Computed values

| formula | symmetry | case | theory | remark | result | observed |
|---|---|---|---|---|---|---|
| CaRuNiGa2 | I-4m2 | - | SevenNet-l3i5 (machine-learned potential) | - | wavenumber of the lowest-lying optical phonon at the Brillouin zone centre (negative if imaginary) 84.42 cm^-1 | - |
| In₂Al₃PAs₄ | I4̄m2 | +3.6% shear, axes [001] and [100] | r2SCAN | - | wavenumber of the lowest-lying optical phonon at the Brillouin zone centre (negative if imaginary) 50.67 cm^-1; mean high-frequency relative permittivity 9.303; mean long-wavelength refractive index 3.050 | - |
| HfZr₂Zn₃ intermetallic | P4/mmm | - | r2SCAN | doubtful | polarization-averaged intraband plasma energy 1.945 eV; ω_p (basal plane) 2.012 eV | - |
| β-GaSe | P63/mmc | - | LDA | - | calculated band gap 0.82 eV | band gap 2.0 eV |
| LiAsF₆ | Fm3̄m | - | RPA@r2SCAN | - | formation energy from the elements -2.55 eV atom⁻¹ | - |
| HfAuAl intermetallic | P6₃/mmc | - | HSE06 | - | c33 175.9 GPa; c44 84.26 GPa; Voigt-Reuss-Hill Poisson ratio ν_VRH 0.277; aggregate compressional wave velocity V_P 4.434 km/s; v_t (polycrystal) 2.462 km/s; elastic-constant Debye temperature T_D 311.4 K | - |
| InGaSTe | P3̄m1 | - | LDA | - | atomic volume 26.6 A^3/atom | - |
| wurtzite-derived Mg₂PN₃ | - | - | LDA | - | formation energy from the elements -1.22 eV atom⁻¹ | - |
| Pb5Te3SSe | Cm | - | HSE06 | - | wavenumber of the lowest-lying optical phonon at the Brillouin zone centre (negative if imaginary) 24.38 cm^-1 | - |
| RbHgBiBr₃Cl₃ | P1 | - | MACE-MPA-0 (machine-learned potential) | - | v_t (polycrystal) 0.937 km/s; elastic-constant Debye temperature T_D 91.20 K | - |
| MgScInAl intermetallic | Pmmm | - | r2SCAN | - | atomic volume 20.2 A^3/atom | - |
| KAlSeTe | I212121 | +1.2% uniaxial strain along [010] | PBEsol+D3(BJ) | doubtful: it relaxed to a cell whose proportions differ from the given one's by over 8% | calculated direct gap E_g,dir 2.266 eV | - |